EAM (force field) gives L12 Ni3Fe an arithmetic mean of the Voigt and Reuss shear moduli of 69.88 GPa, a Young's modulus E in the Hill approximation of 182.9 GPa, a second-order elastic constant C11 of 202.0 GPa, a second-order elastic constant C12 of 137.7 GPa, a second-order elastic constant C44 of 116.8 GPa and a Poisson's ratio ν_H in the Hill approximation of 0.308. Experimentally, it has a C11 of 246 GPa (298 K), a C12 of 148 GPa (298 K) and a C44 of 123 GPa (rectangular parallelepiped resonance).